Computed values

crystal	symmetry	system	functional	result	measured
Na$_{2}$MgSiO$_{4}$	Pc, #7	-	r2SCAN	net moment 0.00 μB per atom	-
La$_{3}$Ni$_{4}$Si$_{4}$	Immm, #71	-	r2SCAN	density 6.24 g/cm³; energy above competing phases 12 meV/atom; cohesive energy 5.22 eV/atom; states at Fermi level 0.79 per eV per atom	-
defect chalcopyrite CdGa$_{2}$Se$_{4}$	I$\bar{4}$, #82	-	r²SCAN+rVV10	bulk modulus 41 GPa	bulk modulus 42 GPa (defect chalcopyrite, high-pressure X-ray diffraction)
KNaCdO2	C2/c	-	AFQMC on cohesion (with the RPA's size correction)	cohesive energy by AFQMC 3.05 eV per atom; share of the cohesive energy that comes from correlation 50.4 %	-
Mg$_{3}$Se$_{2}$S	P$\bar{3}$m1, #164	-	HSE06	calculated least direct gap 3.64 eV	-
CaNi2SiAs	I4mm	-	r2SCAN	energy of formation -0.71 eV per atom	-
bcc Fe	Im-3m	-	r2SCAN	mean linear thermal expansion at 300 K in the full quasi-harmonic approximation by r2SCAN 12.6 10⁻⁶/K; share of the positive part of the expansion at 300 K that modes with a negative Grüneisen parameter cancel, by r2SCAN 0.00 %	linear thermal expansion coefficient 12 10⁻⁶/K (at STP)
BiInO$_{3}$	Pna2$_{1}$, #33	-	r²SCAN+rVV10	shear modulus 50 GPa; Young's modulus 131 GPa	-
Ba$_{2}$Sb$_{2}$O$_{7}$	Imma, #74	-	r2SCAN	density 6.402 g/cm³; energy above competing phases 19 meV/atom; cohesive energy 4.85 eV/atom	-
CuGaGeS$_{4}$	I$\bar{4}$, #82	-	HSE06, with r²SCAN's spin-orbit correction	calculated band gap in the cell 2.82 eV	-
Rb$_{3}$Hg$_{4}$Bi$_{2}$	C2/m, #12	-	r²SCAN+rVV10	energy of formation -0.35 eV per atom	-
matlockite-type BaClF	P4/nmm, #129	-	HSE06	calculated band gap 6.83 eV	-
K$_{2}$AlH$_{5}$	P4/mmm, #123	-	HSE06	calculated least direct gap 3.72 eV	-
Lu$_{2}$Mo$_{4}$O$_{15}$	P2$_{1}$/c, #14	-	r2SCAN	bulk modulus 51 GPa	-
Mn6N	C2/m	-	r2SCAN	density 6.19 g/cm³; energy above competing phases 6 meV/atom; cohesive energy 3.67 eV/atom; states at Fermi level 0.61 per eV per atom	-
Ti$_{3}$SnC	Pm$\bar{3}$m, #221	-	r2SCAN	net moment 0.00 μB per atom	-
PbFe2(AsO4)2(OH)2	C2/m	-	r²SCAN+U	volume 11.6 Å³ per atom	volume 11.50 Å³/atom (diffraction)
GaAsO4	C2221	-	r2SCAN	energy of formation -1.64 eV per atom	GaAsO4 (P3121): formation enthalpy -240.6 kcal/mol (298 K)
HfMnFe4	F-43m	(211) surface	r2SCAN	surface energy 2.40 J/m²	-
Cu$_{3}$TaTe$_{2}$Se$_{2}$	Cmm2, #35	-	HSE06	calculated least direct gap 2.38 eV	-
Ti$_{5}$B$_{6}$	Cmmm, #65	-	r2SCAN	volume 10.0 Å³ per atom	-
CoPd$_{8}$	I4/mmm, #139	-	PBEsol+DMFT at 600 K with a fixed double counting, paramagnetic	paramagnet's gap by DMFT 0.0 eV; largest instantaneous local moment along one axis by DMFT 2.08 μB; paramagnet's largest lasting local moment along one axis by DMFT 1.97 μB	-
BaPtAs$_{2}$	Cmcm, #63	(131) surface plane	r²SCAN+rVV10	work function 3.65 eV	-
W$_{2}$CoB$_{2}$	Immm, #71	-	linear response in r²SCAN	electron-phonon coupling λ in r2SCAN 0.34	-
Ti$_{3}$NbC$_{2}$	R$\bar{3}$m, #166	-	r2SCAN	shear modulus 41 GPa; Young's modulus 114 GPa	-
SnIrO$_{4}$	Cmmm, #65	-	r2SCAN	bulk modulus 237 GPa	-
TlGaTe$_{2}$	I4/mcm, #140	-	r²SCAN+rVV10	volume 30.8 Å³ per atom	volume 30.48 Å³/atom (diffraction)
cubic BaF$_{2}$	-	-	AFQMC on cohesion (against r²SCAN)	correction by AFQMC to the cohesive energy -0.09 eV per atom	-
Rh$_{3}$In$_{2}$Sn$_{2}$	C2/m, #12	-	r2SCAN	volume 20.0 Å³ per atom	-
K$_{3}$GeTe$_{3}$	C2/c, #15	-	r²SCAN+rVV10	shear modulus 10 GPa; Young's modulus 24 GPa	-
MgSc$_{2}$O$_{4}$	Fd$\bar{3}$m, #227	-	r2SCAN	energy of formation -3.56 eV per atom	-
CaCuF4	I4/mcm	-	r²SCAN+U	shear modulus 38 GPa; Young's modulus 100 GPa	-